* BMg3N3 (space group P4/mmm), under an applied pressure of 12 GPa: r²SCAN volume 9.8 Å³/atom; vs lab value: BMg3N3 (P63/mmc) at ambient pressure: volume 12.46 Å³/atom (diffraction)